Calculated properties

GGA-PBEsol run on Al2AsSb (space group P-4m2), -1% biaxial strain in the (001) plane finished: Hill shear modulus = 33.60 GPa, Young's modulus E in the Hill approximation = 85.88 GPa, single-crystal elastic constant C11 = 117.3 GPa, single-crystal elastic constant C12 = 27.38 GPa, single-crystal elastic constant C13 = 48.02 GPa
GGA-PBEsol run on MgO (space group Fm-3m), +4.5% shear strain between [110] and [001] finished: Hill shear modulus = 124.3 GPa, Young's modulus E in the Hill approximation = 295.4 GPa, strain energy = 8.531 meV/atom, shearing stress (τ) = 6.489 GPa, polycrystalline Poisson's ratio ν (Hill average) = 0.188; vs lab value: MgO (periclase, Fm-3m): shear modulus 131 GPa (298 K, isotropic aggregate (VRH)); unstrained MgO (cubic, Fm-3m): Young's modulus 320 GPa; unstrained MgO (rock salt, Fm-3m): Poisson's ratio 0.18 (293 K)
PET-MAD-S 1.6 (machine-learned potential) run on PbNb2O6 (space group P-31m, #162) finished: Hill shear modulus = 41.46 GPa, Young's modulus E in the Hill approximation = 109.3 GPa, single-crystal elastic constant C11 = 230.5 GPa, single-crystal elastic constant C12 = 127.2 GPa, single-crystal elastic constant C13 = 56.89 GPa, single-crystal elastic constant C33 = 94.49 GPa; vs lab value: PbNb2O6 (phase not stated): Young's modulus 29 GPa (ceramic, poled)
PET-OMAD-S (machine-learned potential) run on HfZrTiN3 (space group I4mm, #107) finished: Hill shear modulus = 148.8 GPa, Young's modulus E in the Hill approximation = 372.3 GPa, single-crystal elastic constant C11 = 450.7 GPa, single-crystal elastic constant C12 = 213.2 GPa, single-crystal elastic constant C13 = 110.8 GPa, single-crystal elastic constant C33 = 477.9 GPa
GGA-PBEsol run on Mg3As2 (space group C2/m, #12) finished: Hill shear modulus = 25.98 GPa, Young's modulus E in the Hill approximation = 67.61 GPa, highest zone-center phonon frequency of the computed cell = 344.1 1/cm, polycrystalline Poisson's ratio ν (Hill average) = 0.301, isotropic aggregate V_P = 5.095 km s⁻¹, polycrystalline shear wave velocity = 2.717 km s⁻¹
GGA-PBEsol run on ScInN2 (space group P3m1), -1% biaxial strain in the (0001) plane finished: Hill shear modulus = 47.19 GPa, Young's modulus E in the Hill approximation = 127.9 GPa, single-crystal elastic constant C11 = 230.7 GPa, single-crystal elastic constant C12 = 129.5 GPa, single-crystal elastic constant C13 = 109.5 GPa
PET-OMAD-S (machine-learned potential) run on K4H3I (space group Pm-3m, #221) finished: Hill shear modulus = 9.48 GPa, Young's modulus E in the Hill approximation = 23.59 GPa, highest zone-center phonon frequency of the computed cell = 464.3 1/cm, polycrystalline Poisson's ratio ν (Hill average) = 0.244, isotropic aggregate V_P = 3.867 km s⁻¹, polycrystalline shear wave velocity = 2.251 km s⁻¹
GGA-PBEsol run on SrSn3Te4 (space group Pm-3m) finished: Hill shear modulus = 23.66 GPa, Young's modulus E in the Hill approximation = 60.34 GPa, highest zone-center phonon frequency of the computed cell = 160.0 1/cm, polycrystalline Poisson's ratio ν (Hill average) = 0.275, isotropic aggregate V_P = 3.539 km s⁻¹, polycrystalline shear wave velocity = 1.971 km s⁻¹
GGA-PBEsol run on GaP finished: Hill shear modulus = 53.52 GPa, Young's modulus E in the Hill approximation = 132.6 GPa, single-crystal elastic constant C11 = 135.1 GPa, single-crystal elastic constant C12 = 59.60 GPa, single-crystal elastic constant C44 = 67.63 GPa, highest zone-center phonon frequency of the computed cell = 358.9 1/cm; vs lab value: shear modulus 56.5 GPa, Young's modulus 140 GPa, C11 141.2 GPa (cubic ZnS structure), C12 62.03 GPa, C44 70.5 GPa (cubic, single crystal)
LDA run on perovskite KMgF3 (space group Pm-3m) finished: Hill shear modulus = 54.81 GPa, Young's modulus E in the Hill approximation = 136.3 GPa, single-crystal elastic constant C11 = 172.3 GPa, single-crystal elastic constant C12 = 46.88 GPa, single-crystal elastic constant C44 = 50.10 GPa; vs lab value: shear modulus 48.75 GPa (perovskite, single crystal, 293 K, Hill average of single-crystal constants, ultrasonic pulse), C11 138 GPa, C12 44.1 GPa (298 K, ultrasonic pulse superposition), C44 50 GPa (298 K, ultrasonic pulse superposition)
PET-MAD-S 1.6 (machine-learned potential) run on MgGeN2 (space group R-3m, #166) finished: Hill shear modulus = 155.1 GPa, Young's modulus E in the Hill approximation = 372.7 GPa, single-crystal elastic constant C11 = 470.9 GPa, single-crystal elastic constant C12 = 142.9 GPa, single-crystal elastic constant C13 = 42.96 GPa, single-crystal elastic constant C33 = 481.4 GPa
GGA-PBEsol run on In2GaP2As (space group I-4m2) finished: Hill shear modulus = 34.24 GPa, Young's modulus E in the Hill approximation = 87.83 GPa, single-crystal elastic constant C11 = 120.0 GPa, single-crystal elastic constant C12 = 29.21 GPa, single-crystal elastic constant C13 = 52.14 GPa
GGA-PBEsol run on NbRuSb half-Heusler finished: Hill shear modulus = 71.32 GPa, Young's modulus E in the Hill approximation = 189.8 GPa, single-crystal elastic constant C11 = 283.2 GPa, single-crystal elastic constant C12 = 137.9 GPa, single-crystal elastic constant C44 = 70.43 GPa, highest zone-center phonon frequency of the computed cell = 253.4 1/cm
GGA-PBEsol run on wurtzite AlP finished: Hill shear modulus = 44.04 GPa, Young's modulus E in the Hill approximation = 113.0 GPa, single-crystal elastic constant C11 = 151.9 GPa, single-crystal elastic constant C12 = 61.30 GPa, single-crystal elastic constant C13 = 45.97 GPa, single-crystal elastic constant C33 = 171.8 GPa
PET-OMat-S (machine-learned potential) run on NaZnP (space group F-43m, #216) finished: Hill shear modulus = 16.23 GPa, Young's modulus E in the Hill approximation = 43.62 GPa, single-crystal elastic constant C11 = 98.81 GPa, single-crystal elastic constant C12 = 20.47 GPa, single-crystal elastic constant C44 = 8.14 GPa, polycrystalline Poisson's ratio ν (Hill average) = 0.344
MEAM (force field) run on CuPd3 (space group Pm-3m) finished: Hill shear modulus = 50.38 GPa, Young's modulus E in the Hill approximation = 138.6 GPa, highest zone-center phonon frequency of the computed cell = 210.1 1/cm, mixing enthalpy (reference states: Pd and Cu, both in space group Fm-3m) = -75.22 meV/atom, polycrystalline Poisson's ratio ν (Hill average) = 0.375, isotropic aggregate V_P = 4.678 km s⁻¹